At the PBEsol level, La4Pt3 in I-43d shows a net magnetization of 0.00 μB/atom. At the r2SCAN+U level, orthorhombic AlCs$_3$NiO$_5$ in Cmcm shows a volume of 22.6 Å3/atom. According to HSE06, trigonal Br$_6$Ca$_2$Sn in P-3m1 has a calculated lowest direct bandgap of 3.26 eV. According to r2SCAN+rVV10, cubic EuH$_3$Li in Pm-3m has a volume of 10.1 Å3/atom. Experiment gives it a volume of 10.87 Å³/atom (diffraction). According to r2SCAN, KSrPdSb in Ama2 has a ΔH$_f$ of -0.74 eV atom⁻¹. At the r2SCAN level, GdPtSb in F-43m shows a ΔH$_f$ of -1.30 eV atom⁻¹. According to HSE06, tetragonal AgI$_4$Rb$_3$ in P-42$_1$c has a calculated lowest direct bandgap of 4.15 eV. At the r2SCAN level, hexagonal ordered W$_{0.5}$Mo$_{0.5}$N in P6$_3$/mmc (without spin polarization) shows a calculated density of 12.69 g/cm³, a cohesive energy of 6.24 eV atom⁻¹ and a DOS at the Fermi level of 0.31 per eV per atom. According to r2SCAN, tetragonal ordered Mg$_{0.75}$Zn$_{0.25}$Ag in I4/mmm has a volume of 17.3 Å3/atom. At the r2SCAN level, monoclinic Ca$_3$Ge$_8$K$_2$ in Pm shows a calculated density of 3.67 g/cm³, a decomposition energy ΔE$_d$ (compound minus competing phases) of 90 meV per atom and a cohesive energy of 3.39 eV atom⁻¹. According to PBE, hexagonal BEuPt$_4$ in P6/mmm has a highest magnetic moment on any atom of 6.62 Bohr magnetons, a J$_s$ of 0.77 T, an unsigned degree of spin polarisation at E$_F$ of 68 % and a FM stabilisation energy against the most favourable competing order of 2 meV per magnetic atom. At the HSE06 level, orthorhombic CsH in Cmcm shows a calculated lowest direct bandgap of 3.52 eV. In the lab, CsH (Fm-3m) shows a band gap of 4.4 eV (at zero pressure). According to r2SCAN, hexagonal Ag$_4$BaK in P6/mmm has a bulk elastic modulus of 26 GPa. According to PBE, orthorhombic B$_2$Na$_2$S$_5$ in Cmcm has a ΔH$_f$ of -0.72 eV atom⁻¹. At the PBEsol+U+V level, monoclinic AsFeNiO$_5$ in C2/c (element: Ni) shows an average linear-response Hubbard U of 8.08 eV, a linear-response inter-site V averaged over the ligands of 1.06 eV and a d character of the VBM (PBEsol+U+V) of 13 %. According to optB86b-vdW, monoclinic AcCl$_2$F in P2$_1$/m has a net magnetization of 0.00 μB/atom. At the r2SCAN level, Tl2BaTe4 in P4/nbm shows a volume of 39.3 Å3/atom. According to HSE06, rhombohedral AsAu$_3$Cs$_3$Sb in R-3m has a calculated lowest direct bandgap of 1.88 eV. According to r2SCAN+rVV10, hexagonal C$_6$N$_{14}$Si$_6$W$_3$ in P-62m has a ΔH$_f$ of -0.77 eV atom⁻¹. According to r2SCAN, orthorhombic Ca$_2$GeIr$_2$ in Immm has a calculated density of 8.75 g/cm³, a decomposition energy ΔE$_d$ (compound minus competing phases) of 73 meV per atom, a cohesive energy of 5.10 eV atom⁻¹ and a DOS at the Fermi level of 0.53 per eV per atom. At the r2SCAN level, Li2Ce2MgIr2 in Cmmm shows a volume of 22.6 Å3/atom. According to r2SCAN, Ac₂IrBi in Fm3̄m (spin polarisation off) has a ΔH$_f$ of -0.55 eV atom⁻¹. According to r2SCAN+rVV10, orthorhombic Cu$_5$KS$_3$ in Pmma has a net magnetization of 0.00 μB/atom. At the r2SCAN level, monoclinic BiPbRh$_4$Sb$_2$ in Pm shows a bulk elastic modulus of 119 GPa. At the HSE06 level, orthorhombic Ba$_3$Cl$_6$O$_8$ in Imm2 shows a calculated band gap of 6.85 eV. According to r2SCAN+U fit to orders, Monte Carlo, monoclinic HO$_5$V$_4$ in C2 (transition: Néel) has an antiferromagnetic ordering temperature T_N by total-energy mapping of 371 K. At the HSE06 level, cubic perovskite BaBiO$_3$ shows a ΔH$_f$ of -1.74 eV atom⁻¹. According to r2SCANh, orthorhombic Bi$_3$Cl$_2$LiO$_4$ in Amm2 has a ΔH$_f$ of -1.52 eV atom⁻¹. At the r2SCAN level, cubic Cs$_2$F$_6$RbRh in Fm-3m shows a bulk elastic modulus of 39 GPa. At the r2SCAN level, tetragonal BaN$_2$Ti in I-42d shows a volume of 17.1 Å3/atom. According to r2SCAN+rVV10, orthorhombic Ba$_2$O$_4$Th in Pbam has a calculated density of 7.10 g/cm³, a decomposition energy ΔE$_d$ (compound minus competing phases) of -14 meV per atom and a cohesive energy of 6.62 eV atom⁻¹. At the r2SCAN+rVV10 level, tetragonal AuI$_2$Rb in I-42m shows a net magnetization of 0.00 μB/atom.